First-principles data

Cd3ZnTe4 [P-43m, no. 215]; r2SCAN+rVV10; density: 5.77 g/cm³; energy above competing phases: 8 meV/atom; cohesive energy: 2.47 eV/atom
ZnZr8N4 [I4/m, no. 87], point defect Al_{i}; r²SCAN (remark: with one Zn atom pushed out of its site); voltage for one added Al atom: -0.11 V; volume that one added Al atom takes up: 19.3 Å³
La5Os2O12 [C2/m]; r²SCAN; density: 7.30 g/cm³; energy above competing phases: 44 meV/atom; cohesive energy: 6.56 eV/atom
AsS [Pbcn, no. 60]; r2SCAN+rVV10; volume: 22.3 Å³ per atom [lab value: AsS (P21/c): volume 24.98 Å³/atom (diffraction)]
Ag7NiSb8S8 [P1, no. 1]; HSE06; theoretical band gap: 0.68 eV
TiTa5C6 [C2/m, no. 12], point defect V_{C}^0; r²SCAN; change of the net moment by a vacancy: 0.00 μB
Cu4TiS4(001) surface [I-42m, no. 121]; r²SCAN; surface energy: 0.35 J/m²
KZnP [P63/mmc, no. 194]; r²SCAN; energy of formation: -0.59 eV per atom
ordered inverse spinel Mn2TiO4, gap: HSE06, wavelength: 589, thickness: 500; r2SCAN+U with independent particles and HSE06's gap; spread of the onset of absorption between polarisations: 0.09 eV; absorption coefficient at 589 nm: 0.00 per μm; limiting solar efficiency of a film 500 nm thick: 4.0 %; electronic permittivity by independent particles: 4.61; Abbe number: 13.4
Ta3NbC4(201) surface [Cmmm, no. 65]; r²SCAN (remark: on (201), next to C and Ta); barrier to splitting adsorbed H2 in r2SCAN: 0.66 eV; barrier to splitting gaseous H2 in r2SCAN: 0.55 eV; energy of H2's fragments side by side in r2SCAN: 0.37 eV; transition-state energy for splitting H2 in r2SCAN: 0.55 eV
CaRh2P2 [I4/mmm], (103) surface; r²SCAN; surface energy: 0.83 J/m²
IrAl5(100) surface [I4/mcm, no. 140]; r²SCAN; surface energy: 1.43 J/m²